{"compound": "Pb2SeS", "space_group": "P4/mmm", "method": "r2SCAN+rVV10", "calculated smallest valence-to-conduction band gap at the same k-point [eV]": 0.448, "expt.": "PbS0.5Se0.5 (alloy, Fm-3m): band gap = 0.33 eV (300 K)"}
{"compound": "tetragonal Sb2S2Te", "space_group": "I4/mmm", "method": "r²SCAN", "calculated band-gap energy [eV]": 0.00}
{"compound": "monoclinic magnesium zinc mercury telluride (MgZnHg4Te6)", "space_group": "Cm", "method": "HSE", "V/N [Å3/atom]": 33.9}
{"compound": "orthorhombic RhSn2 intermetallic", "space_group": "Cmce", "system": "-2% [100] uniaxial strain", "method": "OFR2", "calculated band-gap energy [eV]": 0.00, "expt.": "unstrained RhSn2 (C16, I4/mcm): band gap = 0 eV (a metal, no gap)"}
{"compound": "monoclinic magnesium ruthenium oxide (Mg2Ru3O8)", "space_group": "C2/m", "method": "GGA-PBEsol", "enthalpy of formation [eV atom⁻¹]": -1.49}
{"compound": "monoclinic ordered Cs2SeTe0.5S1.5", "space_group": "Cc", "system": "P1 site ordering, fraction of unlike pairs = 38%", "method": "HSE", "remark": "doubtful: a label or description may not fit the structure that was computed", "calculated band-gap energy [eV]": 1.87}
{"compound": "triclinic C4H5N3O5", "space_group": "P-1", "system": "biaxial ε_∥ = -2.4%, (001) plane", "method": "DSH", "calculated band-gap energy [eV]": 5.34}
{"compound": "orthorhombic zirconium palladium silicide (ZrPdSi)", "space_group": "Pnma", "system": "under 6 GPa", "method": "r²SCAN", "V/N [Å3/atom]": 15.9}
{"compound": "LaMnTiSn2", "space_group": "I-4m2", "method": "GGA-PBEsol", "remark": "doubtful", "density of states within about 0.2 eV of the Fermi energy [states/eV per atom]": 0.805, "spin polarization near the Fermi level [%]": -26.61, "highest spin magnetic moment among all atomic sites [Bohr magnetons]": 3.009}
{"compound": "pyrochlore Lu2V2O7", "system": "under 6 GPa", "method": "GGA-PBEsol", "remark": "doubtful: the average over energy may be far from the value at the Fermi level itself, and can even change the other way", "density of states within about 0.4 eV of the Fermi energy [states/eV per atom]": 0.475}
{"compound": "hexagonal tungsten selenide (W3Se4)", "space_group": "P63/m", "method": "r²SCAN", "single-crystal elastic constant C44 [GPa]": 59.96, "isotropic Poisson ratio (VRH)": 0.272, "polycrystalline P-wave velocity [km s⁻¹]": 3.440, "isotropic aggregate V_S [km s⁻¹]": 1.925, "Debye temperature from elastic constants [K]": 232.8}
{"compound": "trigonal Mg3HfIr8 intermetallic", "space_group": "P3m1", "method": "HSE", "density of states within about 0.4 eV of the Fermi energy [states/eV per atom]": 0.401}
{"compound": "wurtzite indium arsenide", "space_group": "P63mc", "system": "biaxial ε_∥ = +1.6%, (10-10) plane", "method": "MACE-MPA-0 (machine-learned potential)", "V/N [Å3/atom]": 30.3, "expt.": "unstrained InAs (F-43m): volume = 27.79 Å³/atom (diffraction)"}
{"compound": "orthorhombic Sr2CaNAs", "space_group": "Imma", "method": "DFT-LDA", "calculated band-gap energy [eV]": 0.29}
{"compound": "InAuSb", "space_group": "F-43m", "method": "SevenNet-0 (machine-learned potential)", "bulk modulus K [GPa]": 49}
{"compound": "trigonal rubidium cadmium bismuth bromide (RbCdBiBr6)", "space_group": "P312", "method": "PET-OMAD-S (machine-learned potential)", "softest optical mode frequency at q = 0 (negative if unstable) [cm-1]": 19.60}
{"compound": "tetragonal Sc5Ag4In intermetallic", "space_group": "P4/mmm", "system": "biaxial ε_∥ = +0.75%, (001) plane", "method": "vdW-DF3-opt1", "density of states within about 0.2 eV of the Fermi energy [states/eV per atom]": 0.847, "total energy per atom referenced to zero strain [meV/atom]": 0.619, "average in-plane stress (σ_xx + σ_yy)/2 (tensile > 0) [GPa]": 0.750}
{"compound": "trigonal barium strontium antimonide (Ba2SrSb2)", "space_group": "P-3m1", "method": "GGA-PBEsol", "Voigt–Reuss–Hill shear modulus [GPa]": 12.50, "Young's modulus (Voigt–Reuss–Hill average) [GPa]": 32.81, "single-crystal elastic constant C11 [GPa]": 47.86, "single-crystal elastic constant C12 [GPa]": 26.32, "single-crystal elastic constant C13 [GPa]": 17.30}
{"compound": "RhCoNi2Al4", "space_group": "Amm2", "method": "PET-OMat-S (machine-learned potential)", "softest optical mode frequency at q = 0 (negative if unstable) [cm-1]": 126.1}
{"compound": "tetragonal calcium rhodium cobalt phosphide (CaRhCoP2)", "space_group": "I-4m2", "system": "biaxial ε_∥ = -0.75%, (100) plane", "method": "GGA-PBEsol", "total magnetic moment per atom [Bohr magnetons per atom]": 0.10}
{"compound": "tetragonal Ti5Ir intermetallic", "space_group": "P4/mmm", "method": "r²SCAN", "calculated band-gap energy [eV]": 0.00}
{"compound": "SiCP2", "space_group": "P21", "method": "GGA-PBEsol", "density of states within about 0.4 eV of the Fermi energy [states/eV per atom]": 0.257, "ΔE relative to the Pmn21 configuration [meV/atom]": 28.91}
{"compound": "rhombohedral Fe3Pt2Ni3 intermetallic", "space_group": "R3m", "method": "r²SCAN", "total magnetic moment per atom [Bohr magnetons per atom]": 1.47}
{"compound": "LaN2", "space_group": "Fm-3m", "method": "GGA-PBEsol", "theoretical density [g/cc]": 5.823, "average nearest-neighbor distance ⟨d_NN⟩ [Å]": 2.491, "lattice parameter a [Å]": 5.753, "average distance from the La site to its 8 nearest neighbors [Å]": 2.491}
{"compound": "monoclinic YGa4 intermetallic", "space_group": "P21/m", "method": "GGA-PBEsol", "remark": "without LO-TO splitting", "maximum zone-center phonon frequency (no LO-TO splitting) [cm-1]": 281}
{"compound": "TiAl6", "space_group": "C2/m", "method": "r²SCAN", "bulk modulus K [GPa]": 98}
{"compound": "trigonal mercury antimonide (HgSb2)", "space_group": "P-3m1", "method": "HSEsol", "calculated band-gap energy [eV]": 0.00}
{"compound": "Pt2In3", "space_group": "P-3m1", "system": "-3% uniaxial strain along [11-20]", "method": "r²SCAN", "strain averaged over the two transverse directions [%]": 1.144}
{"compound": "CoFe5", "space_group": "Amm2", "system": "+1.6% uniaxial strain along [100]", "method": "MEAM (force field)", "total energy per atom referenced to zero strain [meV/atom]": 2.175, "uniaxial tensile stress (negative in compression) [GPa]": 3.683}
{"compound": "cubic yttrium carbide (Y4C3)", "space_group": "I-43d", "method": "GLLB-SC", "m_e* [mₑ]": 0.29}
{"compound": "monoclinic barium lead arsenide (BaPbAs)", "space_group": "P21/m", "system": "lattice parameters set to BaSbAs values", "method": "r²SCAN", "remark": "doubtful", "density of states within about 0.2 eV of the Fermi energy [states/eV per atom]": 0.548}
{"compound": "orthorhombic W5Ag3 intermetallic", "space_group": "Cmm2", "method": "r²SCAN", "density of states within about 0.2 eV of the Fermi energy [states/eV per atom]": 0.555}